| Compound | Space group | System | observed | Theory | Remark | Result |
|---|---|---|---|---|---|---|
| Al₂CMo₂ | P6₃/mmc, no. 194 | - | - | PBEsol | - | DOS near EF (about ±0.2 eV) 0.369 states/eV per atom; arithmetic mean of the Voigt and Reuss shear moduli 60.06 GPa; modulus of elasticity (Hill average) 159.4 GPa; elastic stiffness constant C11 248.9 GPa; elastic stiffness constant C12 50.83 GPa; elastic stiffness constant C13 119.3 GPa |
| In₆O₁₂W | R3̄, no. 148 | (0001) in-plane biaxial strain of -3% | unstrained In6O12W (R-3): volume 12.19 Å³/atom (diffraction) | r2SCAN | - | cell volume per atom 11.9 A^3/atom |
| Ag2TlBSe4 | I-4 | - | - | MACE-MPA-0 (machine-learned potential) | - | arithmetic mean of the Voigt and Reuss shear moduli 11.98 GPa; modulus of elasticity (Hill average) 33.26 GPa; elastic stiffness constant C11 61.69 GPa; elastic stiffness constant C12 44.50 GPa; elastic stiffness constant C13 43.13 GPa; elastic stiffness constant C33 60.34 GPa |
| CoGeIrTi | I4̄m2, no. 119 | uniaxial strain ∥ [001]: +1% | - | r2SCAN | - | strain averaged over the two transverse directions -0.321 % |
| S₄SnThTl₂ | P2/m, no. 10 | - | - | PET-MAD-S 1.6 (machine-learned potential) | - | arithmetic mean of the Voigt and Reuss shear moduli 20.49 GPa; modulus of elasticity (Hill average) 52.56 GPa; Poisson's ratio (Hill) 0.282; polycrystalline longitudinal elastic wave velocity vl 3.209 km s⁻¹; polycrystalline shear wave velocity 1.767 km s⁻¹; Debye temperature ΘD from the average sound velocity 192.9 K |
| layered perovskite F₄MnRb₂ | - | - | - | HSE06 | not the ground state | lowest ω_opt(Γ) (< 0 if imaginary) 68.13 cm⁻¹ |
| HRbS | Cmcm, no. 63 | - | - | r2SCAN | - | low-frequency dielectric constant 5.7 |
| Ir₃Mg | Imm2, no. 44 | under biaxial strain of -2.25% in the (001) plane, other dimensions fixed | - | HSE06 | - | DOS near EF (about ±0.2 eV) 0.326 states/eV per atom; average Fermi velocity 7.643 10⁵ m/s; strain energy per atom 32.48 meV atom⁻¹; ⟨σ∥⟩ (tension positive) -17.31 GPa |